HSEsol run on alpha-Ge3N4, (11-20) biaxial strain, ε_∥ = +3.6%, ε_⊥ = 0 finished: theoretical E_gap = 3.02 eV
DD-r²SCANH run on 4H-SnS2, +1.12% shear, axes [1-100] and [0001] finished: theoretical E_gap = 2.36 eV [experimental value: unstrained SnS2 (4-layer polytype, P63mc): band gap = 2.22 eV (optical absorption)]
DFT-HSE06 run on AuK2Br3Cl [#38] finished: theoretical E_gap = 0.00 eV
LAK run on InAl5As4Bi2 [#156] finished: theoretical E_gap = 0.00 eV
DFT-HSE06 run on AuSrO2 [#12] finished: theoretical E_gap = 3.04 eV
optPBE-vdW run on Al2Zn4Ag [#12] finished: theoretical E_gap = 0.00 eV
DFT-HSE06 run on FeTa5 [#123] finished: theoretical E_gap = 0.00 eV
rev-vdW-DF2 run on CaBa2SbBr2Cl [#123] finished: theoretical E_gap = 0.90 eV
HSE06+D3(BJ) run on Pt2SnS4Se2 [#156], +1.5% [1-100] uniaxial strain finished: theoretical E_gap = 0.67 eV
AM05 run on Ba4BiTe2Br [I4/mmm] finished: theoretical E_gap = 0.51 eV
DFT-HSE06 run on Ga2NAs [P3m1], +1% biaxial strain in the (0001) plane, other dimensions held finished: theoretical E_gap = 0.00 eV
TASK run on quaternary Heusler CoFeVSi (remark: doubtful) finished: theoretical E_gap = 0.00 eV
DFT-HSE06 run on Ga3Al3Ni2Ru4 [#139] finished: theoretical E_gap = 0.00 eV
mBEEF run on PdMgSrGe2 [#119], +4.5% shear, axes [100] and [001] finished: theoretical E_gap = 0.00 eV
HSE06+D3(BJ) run on CO2 [#167] finished: theoretical E_gap = 8.42 eV
HSE06+D3(BJ) run on VF5 [#9], at 2 gigapascals finished: theoretical E_gap = 5.43 eV
vdW-DF3-opt2 run on SnTe2 [#194] finished: theoretical E_gap = 0.00 eV
DFT-HSE06 run on ZrTaN2 [#189], lattice parameters set to TaNbN2 values finished: theoretical E_gap = 0.00 eV
DFT-HSE06 run on Ga2PAs [#156], (0001) biaxial strain, ε_∥ = +1%, ε_⊥ = 0 finished: theoretical E_gap = 1.55 eV [experimental value: unstrained Ga2PAs (alloy, F-43m): band gap = 2.0 eV (300 K)]
HSEsol run on TlK2PO4 [#121] finished: theoretical E_gap = 4.83 eV
DFT-PBEsol run on Li2CaAs2 [#164], lattice parameters set to CaCu2As2 values finished: theoretical E_gap = 0.00 eV
DD-RSH-CAM run on rhombohedral GaLaO3 [#167], -3% [0001] uniaxial strain finished: theoretical E_gap = 6.58 eV [experimental value: unstrained GaLaO3 (Pnma): band gap = 4.4 eV]
DFT-HSE06 run on CsGaTe2 [C2] finished: theoretical E_gap = 2.27 eV
DFT-HSE06 run on SnSe2 [#166], at 3 gigapascals finished: theoretical E_gap = 0.56 eV [experimental value: SnSe2 (trigonal, P-3m1) at ambient pressure: band gap = 0.97 eV]
DFT-HSE06 run on Ir2AlGa [Fm-3m] finished: theoretical E_gap = 0.00 eV
DFT-r2SCAN run on ω-Fe [#191] finished: theoretical E_gap = 0.00 eV [experimental value: Fe (Im-3m): band gap = 0 eV (a metal, no gap)]
MVS run on PbSrNa2Cl6 [#146] finished: theoretical E_gap = 5.00 eV
HISS run on ScGeIO6 [#149], lattice parameters set to ScPbIO6 values finished: theoretical E_gap = 4.22 eV
r²SCAN+SOC run on ZnMgCd4Se5Te [#8] finished: theoretical E_gap = 1.10 eV
DFT (LDA) run on NiAs-type CoS [P63/mmc] finished: theoretical E_gap = 0.00 eV
DFT-r2SCAN run on Er2BiN2 [I4/mmm] finished: theoretical E_gap = 0.00 eV
HISS+SOC run on WTa2Ti [#123], lattice parameters set to TiTa2Cr values finished: theoretical E_gap = 0.00 eV